First-principles data

At the r²SCAN level, LiTbW2O8 (space group C2, no. 5) shows an average volume per atom of 12 Å^3/atom.

At the r²SCAN level, AgZn7 (space group Fm-3m, no. 225) shows a formation energy from the elements of 0.0 eV atom⁻¹.

At the anisotropic Eliashberg theory in PBEsol level, LaPdH3 (space group Pm-3m, no. 221) shows a superconducting critical temperature Tc (anisotropic Migdal–Eliashberg) of 0.2 K.

According to r²SCAN+rVV10, YNiC2 (space group Amm2) has a formation energy from the elements of -0.5 eV atom⁻¹.

At the HSE level, LuTiTaO6 (space group P3, no. 143) shows an average volume per atom of 12 Å^3/atom.

According to HSE, CoP3 (space group Im-3) has an average volume per atom of 14 Å^3/atom. In the lab, it shows a volume of 14.33 Å³/atom (diffraction).

According to r²SCAN, SrRu2 (space group Fd-3m, no. 227) has an average volume per atom of 19 Å^3/atom.

At the r²SCAN level, MgRhGe (space group Pnma, no. 62) shows a ρ of 6.81 g cm⁻³, a decomposition energy ΔEd (compound minus competing phases) of -42 meV/atom, an E_coh per atom of 4.28 eV atom⁻¹ and a total DOS at the Fermi energy of 0.38 per eV per atom.

At the GGA-PBEsol level, MgThS3 (space group Cmcm, no. 63) shows a calculated minimum direct band gap of 1.41 eV.

At the G₀W₀@r²SCAN level, NaBaFeH7 (space group C2221, no. 20) shows a minimum direct gap from r²SCAN-based G₀W₀ of 3.37 eV and a r2SCAN-based G0W0 direct–fundamental gap difference of 0.00 eV.

At the r²SCAN+D4 level, Bi2Ti2S5 (space group P-6m2, no. 187) shows a magnetization M of 0.0 μB per atom.

At the r²SCAN, from the Fermi surface level, ThPt2Si2 (space group P4/nmm, no. 129) shows an average Drude plasma frequency of 4.06 eV.

At the r²SCAN, of the electrons alone, at long wavelengths level, K2PtTe (space group Cmcm) shows a birefringence of 2.289 and a n of 3.172.

According to HSE06, of the electrons alone, at long wavelengths, Na2LiBN2 (space group I4/mmm, no. 139) has a birefringence of 0.344 and a n of 1.800.

According to HSE, Cs2GeBrCl3 (space group Aem2, no. 39) has a calculated Eg of 2.9 eV.

At the DD-r²SCANH with spin-orbit coupling level, Ca2SnGeTe4 (space group Cm) shows a difference between the lowest direct and fundamental band gaps (E_dir − Eg) in DD-r2SCANH of 0.06 eV.